DFT results

Formula	Space group	System	Functional	Remark	Result	measured
HfPd₃	Pm3̄m	-	HSEsol	-	computed band gap 0.00 eV	-
scheelite LuNbO4	I41/a	-	r²SCAN	-	hole eff. mass (directional harmonic avg.) 2.060 mₑ	-
Ge6SiC	R3m	+1% uniaxial strain along [0001], other dimensions held	GGA-PBEsol	without LO-TO splitting	highest optical phonon frequency at Γ 715 1/cm	-
ZnYScAl	F4̄3m	-	GGA-PBEsol	-	DOS within ~0.2 eV of EF 0.622 states/eV per atom; Fermi velocity averaged over the Fermi surface 3.436 10⁵ m/s; Hill-averaged shear modulus GH 43.52 GPa; VRH-averaged elastic modulus E 109.1 GPa; elastic modulus C11 101.0 GPa; elastic modulus C12 59.99 GPa	-
SrMnRuAs₂	F222	-	GGA-PBEsol	not the ground state	enthalpy of formation -0.59 eV atom⁻¹	-
InLaYAl	F4̄3m	-	r²SCAN	without LO-TO splitting	highest optical phonon frequency at Γ 206 1/cm	-
wurtzite GaP	P63mc	-	HSE06	-	computed band gap 2.21 eV	GaP (P63mc): band gap 2.19 eV (nanostructure, film, 10 K, photoluminescence excitation)
LiCaBi	P63mc	-	PET-OMAD-S+D3(BJ) (machine-learned potential)	-	elastic modulus C44 4.36 GPa; polycrystalline Poisson's ratio ν (Hill average) 0.350; polycrystalline longitudinal sound velocity 2.850 km s⁻¹; transverse wave speed cT in a polycrystalline solid 1.370 km s⁻¹; Debye temperature (elastic) 148.0 K	-
Ta₄Mn	I4/m	-	PET-OMat-S (machine-learned potential)	-	enthalpy of formation -0.07 eV atom⁻¹	-
MgAgBi	P6₃mc	-	HSE06	-	lowest q = 0 optical phonon frequency ν_opt (minus sign if imaginary) 34.73 1/cm	-
LiMn₃S₄F₂	P3̄m1	-1% uniaxial strain parallel to [112̄0]	HSE06	-	DOS within ~0.2 eV of EF 0.128 states/eV per atom; spin polarization around the Fermi energy 100 %; largest single-site spin moment (m_max) 4.277 Bohr magnetons	-
ordered Sr₀.₅Ca₀.₅Br	R3̄m	+1.5% uniaxial strain parallel to [11̄00]	HSE06	-	lowest q = 0 optical phonon frequency ν_opt (minus sign if imaginary) 26.37 1/cm	-
AgAl₃	Pmmm	-	HSE06	doubtful	Fermi velocity averaged over the Fermi surface 13.65 10⁵ m/s	-
SrScGa	P4/nmm	in the unit cell of SrScSn	HSE06	-	computed band gap 0.00 eV	-
NbAu	P4/mmm	-	PET-OMat-S (machine-learned potential)	without LO-TO splitting	highest optical phonon frequency at Γ 176 1/cm	-
Mg3GeN	Pm-3m	-	N12	-	DOS within ~0.2 eV of EF 0.542 states/eV per atom	-
high-cristobalite aluminium phosphate	-	-	PET-MAD-S 1.6 (machine-learned potential)	-	volume 17.5 A^3/atom	AlPO4 (P3121): volume 12.89 Å³/atom (diffraction)
CuAl₇	P1̄	-	GGA-PBEsol	-	λ 0.469; electronic mean free path at T = 300 K 12.75 nm	-
InGa2TeSe2	P3m1	-	r2SCAN+D3(BJ)	-	me* 0.14 mₑ	-
ScZr₂Al	P4/mmm	-	rVV10	doubtful	Fermi velocity averaged over the Fermi surface 2.205 10⁵ m/s	-
GaAlNAs	P3m1	P = 3 GPa	PET-OMat-S (machine-learned potential)	-	volume 16.5 A^3/atom	-
Sr2NiCuSb2	P-6m2	-1.2% biaxial strain in the (0001) plane	HSE06	-	lowest q = 0 optical phonon frequency ν_opt (minus sign if imaginary) 61.97 1/cm	-
Au2Pd2SnSb	I4mm	-	SOGGA11	-	computed band gap 0.00 eV	-
AgCuSb	F4̄3m	-	BEEF-vdW	-	volume 20.7 A^3/atom	-